Computed values

1. zirconium tin oxide ZrSnO4 [P2/c]: r2SCAN ΔEf -2.77 eV per atom
2. ordered Hf0.25Zr0.75O2 [I-42m]: r2SCAN ΔEf -3.73 eV per atom
3. normal spinel dimagnesium titanate: r2SCAN+U ΔEf -3.19 eV per atom [experiment: formation enthalpy = -2164 kJ/mol (298 K)]
4. Li2MgNbO2F3 [Imm2]: r2SCAN ΔEf -3.11 eV per atom
5. aluminum zirconium vanadium oxide AlZrV2O6 [R3]: r2SCAN ΔEf -3.01 eV per atom
6. Ru3IrHgSb9Te3 [R3]: r2SCAN ΔEf -0.31 eV per atom
7. lithium magnesium boride LiMg5B12 [P6/mmm]: r2SCAN ΔEf -0.16 eV per atom
8. lanthanum palladium gold oxide LaPdAuO4 [C2/c]: r2SCAN ΔEf -1.66 eV per atom
9. Mg2ZnAs2 [I41/acd]: r2SCAN+rVV10 ΔEf -0.54 eV per atom
10. Li3TaMo2Os2Ir4 [P-3m1]: r2SCAN+rVV10 ΔEf -0.27 eV per atom
11. tantalum germanide Ta5Ge3 [I4/mcm]: r2SCAN ΔEf -0.42 eV per atom
12. K2MgFe(CN)6 [P21/c]: r2SCAN ΔEf -0.36 eV per atom
13. Y4Bi3O6F9 [Pc], no spin: r2SCAN ΔEf -3.32 eV per atom
14. BaCa4Ge2N6 [C2/m]: r2SCAN ΔEf -0.91 eV per atom
15. thallium vanadium oxide Tl5V3O12 [C2/c]: r2SCAN+U ΔEf -1.68 eV per atom
16. ordered Mg0.75Hg0.25S [P-4m2]: r2SCAN ΔEf -1.28 eV per atom
17. Lu4Pt3GeO14 [R-3m], spin-unpolarized: r2SCAN+U ΔEf -2.46 eV per atom
18. iridium gallium boride Ir6Ga2B [I4/m]: r2SCAN+rVV10 ΔEf -0.20 eV per atom
19. Ac2Ge2O7 [P212121]: r2SCAN ΔEf -2.81 eV per atom
20. K2Ni2O3 [I213]: r2SCAN+U ΔEf -1.12 eV per atom
21. potassium aluminum oxide K12Al2O5 [F-43m]: r2SCAN ΔEf -1.31 eV per atom
22. Sn3Ge5Si2O20 [Cmm2]: HSEsol ΔEf -1.97 eV per atom
23. Y5Ru2Bi [I4/mcm]: r2SCAN ΔEf -0.51 eV per atom
24. Ca4Dy2NiAl2O11 [C2/m], spin-unpolarized: r2SCAN ΔEf -3.22 eV per atom
25. copper(I) chromite [R-3m]: r2SCAN+U ΔEf -1.76 eV per atom [experiment: formation enthalpy = -670.8 kJ/mol (delafossite 3R, powder, 298 K, third-law analysis of literature emf data with measured heat capacity)]
26. scandium magnesium ruthenium antimonide ScMgRuSb [F-43m]: r2SCAN ΔEf -0.26 eV per atom
27. indium gallium aluminum antimonide InGa2AlSb4 [P-42m]: r2SCAN+rVV10 ΔEf -0.20 eV per atom
28. rock-salt BaO [Fm-3m]: HSE06 ΔEf -2.56 eV per atom [experiment: formation enthalpy = -553.5 kJ/mol (NaCl type, 298 K)]
29. lead hafnium sulfide PbHfS3 [Pnma]: r2SCAN+rVV10 ΔEf -1.33 eV per atom
30. NiGe4As2 [Pnma]: r2SCAN ΔEf 0.08 eV per atom
31. TlBaAlTa2Si2O12 [P212121]: r2SCAN ΔEf -3.00 eV per atom
32. platinum digermanide [Fm-3m]: r2SCAN ΔEf -0.27 eV per atom